Crystal, Space group, Case, experimental value, Functional, Remark, Calculated energy gap [eV]
Ge₂Si, "Imma, no. 74", -, -, r2SCAN, -, 0.66
HfFe₂Pd₉, "P3̄m1, no. 164", -, -, PBEsol+SOC, not the ground state, 0.00
Sr₂YAgSe₄, "P2/m, no. 10", -, -, GW (G0W0 from HSE06), -, 2.14
Co₂NiAl, "P4/mmm, no. 123", -, -, revTPSS, -, 0.00
BaSe₃, "Cmcm, no. 63", -, "BaSe3 (P-421m): band gap = 1.6 eV (powder, optical absorption edge)", HSE06, -, 1.07
Ga₂AlAsSb₂, "Imm2, no. 44", -, -, DD-RSH-CAM, -, 1.22
Cu₄PtAl₅, "P4/mmm, no. 123", -, -, HSEsol, -, 0.00
NaBiSn₂O₆, "Imm2, no. 44", -, -, r2SCAN, -, 2.86
Cs₂Cd₂SnTe₄, "C2/m, no. 12", "-3% uniaxial deformation along [100], cell otherwise fixed", -, HISS, -, 1.85
CdCN₂, "R3̄m, no. 166", "+1% (0001) biaxial strain, out-of-plane dimension fixed", -, MN12-SX, -, 3.21
Cd₅S₄Se, "Cm, no. 8", -, -, M08-HX, -, 4.00
SnZnSe2, R3m, at 1 GPa, -, r2SCAN0, -, 1.60
Cs₂ThAu₂Se₄, "C2/m, no. 12", -, -, r2SCAN+SOC, -, 1.62
MgPdF₆, "Fm3̄m, no. 225", -, -, GW (G0W0 from r2SCAN), -, 5.56
YZrIr2Ga, F222, -, -, WC, -, 0.00
BaLuIn₂, "P4/mmm, no. 123", -, -, r2SCAN, -, 0.00
Nb2W3, R-3m, -, -, HSE06, -, 0.00
TaRuIrCu, "Pmmm, no. 47", -, -, HSE06, -, 0.00
zinc-blende AlP, -, -, "band gap = 2.43 eV (zinc blende, 298 K)", HISS, -, 2.63
CsLi2Cl3, Immm, -, -, HSE06, -, 6.66
WAl₅, "R32, no. 155", +3.6% uniaxial strain parallel to [11̄00], -, PBEsol, -, 0.00
rhombohedral WS₂, -, pressurized to 1 GPa, "WS2 (3R, R3m) at ambient pressure: optical gap = 2.07 eV", r2SCAN+D3(BJ), -, 1.08
Pb₅SeTe₄, "C2/m, no. 12", -, -, revPBE0, -, 1.74
Pb₃Cl₃I₂Br, "R3, no. 146", -, -, r2SCANh, -, 3.50